HSE03 run on Pb3SnTi2O9 (P4mm) finished: calculated minimum vertical band gap = 3.143 eV
hybrid DFT (HSE06) run on ordered Sn0.2Si0.8C (R3m), biaxially strained by -1.5% in the (0001) plane finished: calculated minimum vertical band gap = 3.247 eV
DFT (r2SCAN) run on L10 NiPt (P4/mmm), no spin (remark: doubtful) finished: electronic DOS in a window of about ±0.4 eV centered on the Fermi energy = 1.626 states/eV per atom
revPBE run on MgSiSb2 (Pna21) finished: calculated electronic band gap = 0.8 eV
TPSS run on HfZrSi2O8 (P2) finished: electron effective mass = 0.95 m_0
HSE06@PBE run on calcite-type ZnCO3 finished: calculated electronic band gap = 5.6 eV
RPBE run on AuNbCGe (R3m) (remark: doubtful: it includes the strain energy of another functional's geometry) finished: formation energy = 0.2 eV/atom
DFT (PBE) run on ScPb2TaO6 (Pmm2) (remark: doubtful: it includes the strain energy of another functional's geometry) finished: formation energy = -2.3 eV/atom
DFT (PBEsol) run on Cu2InScO4 (P-31m) finished: hole conductivity effective mass (directional harmonic mean) = 2.936 m_0, energy relative to the P-3m1 ordering = 18.57 meV per atom
WC run on quartz-type GeO2 finished: mean atomic volume = 13 Å³/atom; vs measured: volume 13.53 Å³/atom (diffraction)
DFT (PBEsol) run on ordered CoGe0.5Si0.5 (P21), uniaxial strain ε = -1% along [100] finished: strain-induced change in total energy = 0.948 meV per atom, uniaxial stress σ (positive in tension) = -2.681 GPa
DFT (r2SCAN) run on HfTa2Nb3C6 (Cm), biaxially strained by +3% in the (100) plane finished: electronic DOS in a window of about ±0.4 eV centered on the Fermi energy = 0.312 states/eV per atom
AM05 run on TiMoN2 (P63/mmc) (remark: doubtful: it includes the strain energy of another functional's geometry) finished: formation energy = -1.1 eV/atom
DFT (PBEsol) run on C (Fd-3m), -1.5% biaxial strain in the (001) plane finished: crystallographic density Dx = 3.650 g/cm^3, average nearest-neighbor distance ⟨dNN⟩ = 1.526 Å, min. C–1NN distance = 1.526 Å, largest C–ligand distance in the first coordination shell = 1.526 Å, strain component in the direction normal to (001) = 0.396 %; vs measured: unstrained C (diamond, Fd-3m): density 3.5152 g/cm³ (298 K, natural, average of 35 diamonds)
PBE+D3(BJ) run on AlLuO3 (P3m1) finished: crystallographic density Dx = 7.146 g/cm^3, average nearest-neighbor distance ⟨dNN⟩ = 1.934 Å, lattice parameter a = 3.247 Å, cell length c = 6.363 Å, average of the 6 shortest interatomic distances from the Lu site = 2.187 Å; vs measured: AlLuO3 (perovskite, Pnma): density 8.3 g/cm³ (single crystal, Ce-activated)
AM05 run on tetragonal SrBi2Ta2O9, 6 GPa finished: hole conductivity effective mass (directional harmonic mean) = 1.447 m_0
DFT (PBE) run on CuP2 (P21/c), +2.25% shear, axes [010] and [001] finished: strain-induced change in total energy = 1.931 meV per atom, shear stress = 1.673 GPa
Tersoff (force field) run on SiC7 (P-43m), biaxially strained by +2% in the (001) plane, cell otherwise fixed finished: strain-induced change in total energy = 14.29 meV per atom, half-trace of the in-plane stress tensor (compression negative) = 16.31 GPa
DFT (PBE) run on rock-salt YAs, 1.5 GPa finished: electronic DOS in a window of about ±0.2 eV centered on the Fermi energy = 0.112 states/eV per atom
PET-OMat-S (machine-learned potential) run on InS, ultrathin sheet, biaxial strain ε∥ = +1.5% finished: softest optical mode frequency at q = 0 (negative if unstable) = 42.34 cm⁻¹
DFT (PBEsol) run on TaWS2Se2, ultrathin sheet, +1.6% in-plane uniaxial strain perpendicular to the shortest lattice vector (remark: doubtful) finished: E_vac − EF = 5.6 eV
MACE-MPA-0 (machine-learned potential) run on Cd3MgZn2O6 (P31m), ε = +1% along [11-20], all other strain components zero (remark: without LO-TO splitting) finished: ω_max(Γ) = 515 cm⁻¹
DFT (PBE) run on PbGeSi14 (P-42m), uniaxial strain ε = +1.6% along [001] finished: mean atomic volume = 22 Å³/atom
DFT (PBE) run on HfGeSiN4 (Cm), biaxially strained by +2.4% in the (001) plane finished: largest Hf–ligand distance in the first coordination shell = 2.276 Å, strain component in the direction normal to (001) = -2.191 %
DFT (PBE) run on ZrTiInN (P-6m2), biaxially strained by -1.5% in the (0001) plane finished: lattice parameter a = 3.145 Å, cell length c = 14.75 Å, crystallographic density Dx = 7.040 g/cm^3, average nearest-neighbor distance ⟨dNN⟩ = 2.385 Å, min. N–1NN distance = 2.099 Å, largest N–ligand distance in the first coordination shell = 2.269 Å
DFT (PBEsol) run on HfVN2 (P-6m2), lattice fixed to that of HfTaN2 finished: electronic DOS in a window of about ±0.2 eV centered on the Fermi energy = 0.473 states/eV per atom, avg. Fermi velocity vF = 2.942 10⁵ m/s
WC run on Ag3Cu3Sn2 (Pm) finished: electronic DOS in a window of about ±0.2 eV centered on the Fermi energy = 0.289 states/eV per atom
HSE06@PBE run on 3R-MoSSe (R3m) finished: calculated minimum vertical band gap = 2.167 eV
PBE+D3(BJ) run on VSSe (P63mc) finished: mean atomic volume = 18 Å³/atom
GFN1-xTB (tight binding) run on fcc Rh finished: K0 = 194 GPa; vs measured: bulk modulus 276 GPa (fcc, 298 K, annealed)
DFT (PBE) run on Zr3MoC4 (C2/m), uniaxial strain ε = +3% along [001] finished: electronic DOS in a window of about ±0.2 eV centered on the Fermi energy = 0.360 states/eV per atom, strain-induced change in total energy = 13.50 meV per atom, uniaxial stress σ (positive in tension) = 11.58 GPa
DFT (PBEsol) run on MnSe (P63/mmc), 4 GPa (remark: not the ground state) finished: mean atomic volume = 16 Å³/atom; vs measured: MnSe (P63mc) at ambient pressure: volume 24.70 Å³/atom (diffraction)